Calculated properties

Crystal	Space group	System	Method	Remark	VBM depth below vacuum [eV]	observed
Bi₅SbSeTe₈	-	neutral selenium-on-tellurium antisite defect (SeTe) (site 3 of 8) in a sheet, 30-atom cell	GGA-PBEsol	-	5.32	-
Pb₂STe (0 1 0) surface	C2/m, #12	17.6 Å film	HSE06@PBE	-	4.86	-
In2O3	C2/c	(001) surface, 7.9 Å film	r²SCAN	-	6.59	In2O3 (Ia-3): ionisation energy = 8.15 eV
orthorhombic CsPbBr3	Pnma	(010) surface, 9.1 Å film	r²SCAN	-	6.15	CsPbBr3 (Pnma): ionisation energy = 5.8 eV (film)
orthorhombic indium(II) sulfide (0 0 1) surface	-	5.9 Å film	DFT-LDA	-	5.60	-
Zn₅Se₂Te₃ (11-20) surface	R3m, #160	4.2 Å film	GGA-PBE	-	5.44	-
zinc-blende SiGe (1 1 0) surface	-	15.9 Å film, hydrogen-capped	HSE06@PBE	-	4.82	-
PbGeBr₂I₂	P2/m, #10	two-dimensional crystal, 2 layers	HSE03	-	6.80	-
BiSbGa₂Te₆	Pm, #6	two-dimensional crystal, 2 layers	r²SCAN	doubtful	4.86	-
Sc₄Se₃Te₃	P2/m, #10	two-dimensional crystal, 2 layers	PBE+D3(BJ)	-	5.39	-
TiBrCl (1 0 0) surface	P4/nmm, #129	6.9 Å film	GGA-PBEsol	-	4.01	-
diamond (carbon)	-	(1 1 1)-oriented surface, 10.3 Å film, hydrogen-capped	PBE0@PBE	-	4.48	-
NbInP₂Br₂	Pm, #6	two-dimensional crystal, 2 layers	r²SCAN	doubtful	6.01	-
Zn₂MgO₃ (1 0 0) surface	C2/m, #12	13.4 Å film	DFT-LDA	-	4.92	-
GeSi2	C2/m	(001) surface, 19.2 Å film, hydrogen-capped	GGA-PBE	-	4.47	-
SnPb₄S₅ (1 0 0) surface	I4/mmm, #139	8.5 Å film	r²SCAN	-	4.66	-
MoSe2	-	P substituting for Se in a sheet, 7.14% P	GGA-PBEsol	-	5.30	-
PbTe	-	(010) film, about 8 Å thick, with S for the outermost Te	DFT-LDA	-	4.94	-
low cristobalite (silicon dioxide)	-	(0 0 1)-oriented surface, 8.7 Å film	GGA-PBE	-	8.09	SiO2 (amorphous): ionisation energy = 9.4 eV
ZnMg₃Se₄ (11-20) surface	R-3m, #166	9.6 Å film	PBE+D3(BJ)	-	4.67	-
Bi₃SbTe₆	Pm, #6	two-dimensional crystal, 1 layer	PBEsol+D3(BJ)	-	5.25	-
zinc-blende aluminium arsenide (1 1 0) surface	F-43m, #216	8.0 Å film	vdW-DF	-	5.38	AlAs (F-43m): ionisation energy = 6 eV
Zn5S4Te	I-4m2	(100) surface, 7.8 Å film	HSE	-	5.58	-
indium(II) telluride (InTe)	P-6m2, #187	two-dimensional crystal, 2 layers	HSE06@PBE	-	5.29	-
CsHClF (0 1 0) surface	Ima2, #46	3.4 Å film	GGA-PBEsol	-	6.55	-
rutile GeO2	P42/mnm	(100) surface, 11.2 Å film	WC	-	8.31	-
chalcopyrite CuInSe2	I-42d	(110) surface, 6.1 Å film	DFT-LDA	-	5.34	CuInSe2 (I-42d): ionisation energy = 5.65 eV (single crystal, (011) face, photoelectron spectroscopy)
AlGa₂As₃ (11-20) surface	P3m1, #156	8.1 Å film	GGA-PBE	-	5.11	-
ReMoS₂Te₂ (1 1 0) surface	Imm2, #44	10.0 Å film	GGA-PBE	-	4.69	-
Cd₂MgSeTe₂ (0 1 0) surface	Cm, #8	4.5 Å film	GGA-PBEsol	-	5.72	-
diamond cubic elemental silicon (1 1 0) surface	-	15.4 Å film, hydrogen-capped	GGA-PBEsol	-	4.61	-
AlGaN₂ (1 1 0) surface	P4/mmm, #123	10.3 Å film	PBE0@PBE	-	5.47	-